Simulation summary

CaAl2Si6O16 (P1)
functional: r²SCAN
theoretical direct band gap: 5.26 eV

monoclinic BaLa₂BeO₅ (P2₁/c)
functional: r²SCAN
net magnetization: 0.0 μB per atom

černýite (Cu₂CdSnS₄), (001) face
functional: r²SCAN
ionization energy: 5.1 eV

monoclinic Zr₃ON (C2/m)
functional: r²SCAN
E_form: -1.9 eV atom⁻¹

Ba17GaCr12S36 (P1), (10-1) surface
functional: r²SCAN
remark: may be polar
surface formation energy: 0.6 J/m^2

cubic HgZn₃Se₄ (P-43m)
functional: r²SCAN
theoretical VBM–CBM gap: 1.1 eV

tetragonal ZrFe₅Si₃ (P4/mmm)
functional: r²SCAN
minimum swap energy ΔE_swap over pairs of unlike atoms: 1.67 eV

MgSc6S8 (Fm-3m), (100) surface
functional: RPBE
remark: on the ScS side of (100), next to Sc
RPBE activation energy for CO₂ dissociation from the gas phase: 0.15 eV
DFT-RPBE CO₂ dissociation barrier relative to the adsorbed molecule: 0.72 eV
RPBE transition-state energy for CO₂ dissociation: 0.15 eV
dissociative chemisorption energy of CO₂ with fragments on neighbouring sites at the RPBE level: 0.01 eV

triclinic CdV₄O₁₀ (P-1)
functional: r2SCAN+U
shear modulus μ: 42 GPa
Young's modulus of elasticity: 110 GPa

monoclinic Sr₂MnSn₂O₈ (C2/m)
functional: r2SCAN+U
E_form: -2.4 eV atom⁻¹

rhombohedral MgIn₂N₂ (R-3m)
functional: HSE
theoretical VBM–CBM gap: 1.1 eV

Cd36BSe24S12 (P1), no spin
functional: r2SCAN+rVV10
calculated density: 5.34 g cm⁻³
cohesion energy: 2.81 eV atom⁻¹
density of states at the Fermi level: 0.035 per eV per atom

tetragonal Fe₃Co₄Si (I4/mmm)
functional: r²SCAN
max. atomic moment: 3.13 Bohr magnetons
saturation magnetic polarisation Js: 2.04 T
Fermi-level spin polarization magnitude: 27 %
energy change from FM to the most stable non-FM ordering: 201 meV per magnetic atom

cubic Tb₄Rh₇Sb₆ (Im-3m)
functional: r2SCAN+rVV10
remark: 4f moments left out
net magnetization: 0.0 μB per atom

tetragonal ZnIn₂GeN₄ (I-42m), Ni interstitial defect
functional: r²SCAN
ΔV_rel(Ni_i): 15.7 Å³
change in total magnetization of the cell upon insertion of one Ni atom: 0.00 Bohr magnetons

trigonal GdSiBr (P-3m1)
functional: r2SCAN+rVV10
calculated density: 5.89 g cm⁻³
energy relative to competing phases: -9 meV per atom
cohesion energy: 4.90 eV atom⁻¹
density of states at the Fermi level: 0.23 per eV per atom

HfTi3 (P63/mmc)
functional: r²SCAN
E_form: 0.0 eV atom⁻¹

monoclinic Sc₅SnTe₅ (C2/m)
functional: r2SCAN+rVV10
calculated density: 5.46 g cm⁻³
energy relative to competing phases: 19 meV per atom
cohesion energy: 4.67 eV atom⁻¹
density of states at the Fermi level: 0.26 per eV per atom

monoclinic BaZr₂F₁₀ (C2/c)
functional: r²SCAN
bulk modulus B0: 39 GPa

orthorhombic CrNi₅ (Cmmm)
functional: r2SCAN+rVV10
remark: the magnetic order is undecided
net magnetization: 0.8 μB per atom

monoclinic HgWO₄ (C2/c)
functional: r2SCAN+rVV10
calculated density: 9.31 g cm⁻³
energy relative to competing phases: -35 meV per atom
cohesion energy: 5.16 eV atom⁻¹
experimental value: density = 9.212 g/cm³ (monoclinic)

rhombohedral PbSnSe₂ (R-3m)
functional: r2SCAN+rVV10
bulk modulus B0: 55 GPa

high-temperature V3O5 (C2/c)
functional: r²SCAN
max. atomic moment: 1.42 Bohr magnetons
saturation magnetic polarisation Js: 0.72 T
Fermi-level spin polarization magnitude: 100 %
energy change from FM to the most stable non-FM ordering: 50 meV per magnetic atom
experimental value: V3O5 (P2/c): ordered moment = 0.67 μB (for V, 1.5 K, neutron powder diffraction)

tetragonal Ta₂Mo(105) surface (I4/mmm)
functional: r²SCAN
electron work function: 4.3 eV